| compound | space group | case | method | remark | result | expt. |
|---|---|---|---|---|---|---|
| monoclinic Si8C7Ge | Pm | silicon-site indium (In_{Si}) (site 1 of 8), on 1 of 16 sublattice sites | PBE | - | density of states within about 0.4 eV of the Fermi level 0.016 states/eV per atom | - |
| cuprite cuprous oxide | - | (111) surface plane, slab thickness = 12.4 Å | PBE | - | ionization energy 4.75 eV | ionisation energy = 5.62 eV (cuprite, simple cubic, (111) face, 300 K, photoemission with 6 eV laser light) |
| monoclinic Nb2WVO8 | P2/m | - | r2SCAN | doubtful: it includes the strain energy of another functional's geometry | formation energy -2.54 eV/atom | - |
| rock-salt MgS | Fm-3m | (001) surface, 10.4 Å film | r2SCAN | - | ionization energy 5.82 eV | - |
| palladium | - | - | PET-OMAD-S (machine-learned potential) | - | volume 14.5 Å³/atom | volume = 14.71 Å³/atom (diffraction) |
| triclinic Al7P3SbAs3 | P1 | - | vdW-DF-cx | doubtful | mean electron effective mass 0.32 m_e | - |
| orthorhombic In2GaSb3 | Imm2 | (010) surface plane, slab thickness = 13.8 Å | PW91 | - | surface energy 0.41 J/m2 | - |
| B1 neodymium monosulfide | - | neutral sulfur monovacancy (V_{S}), 32-atom supercell, S-rich conditions | PBEsol | - | formation energy 5.11 eV | - |
| rhombohedral LaGaSc2O6 | R3 | - | HSE06+D3(BJ) | - | calculated widest gap near the Fermi level 6.117 eV; calculated gap between filled and empty levels 6.117 eV | - |
| germanium | - | - | PBEsol | - | lattice constant a 5.672 Å; density 5.288 g/cm³; mean distance to the nearest neighbour 2.456 Å; mean distance from Ge to its 4 nearest neighbours 2.456 Å | a = 5.66 Å (diamond, 300 K), density = 5.36 g/cm³ (diamond, 293 K) |
| Al3Ni | Pm-3m | (111) surface, 13.3 Å film | PBEsol | - | work function 4.08 eV | - |
| α′-Ag3In | Pm-3m | (111) surface plane, slab thickness = 7.2 Å | PBE | doubtful: it includes the strain energy of another functional's geometry | surface energy 0.54 J/m2 | - |
| In2SeS | P63mc | - | PBE+D3(BJ) | without LO-TO splitting | highest zone-center phonon frequency 270 cm-1 | - |
| CuSn3O4 | I4mm | - | LDA | - | net magnetic moment 0.00 μB/atom | - |
| orthorhombic HfTa2ZrSi4 | Pmm2 | neutral hafnium monovacancy (V_{Hf}), 32-atom simulation cell, with respect to the elemental phases | PET-OMAD-S (machine-learned potential) | - | formation energy 2.46 eV | - |
| zinc-blende mercury selenide | F-43m | - | PBE | - | bulk modulus 43 GPa | bulk modulus = 51.6 GPa (zinc blende, high-pressure elastic constant measurement) |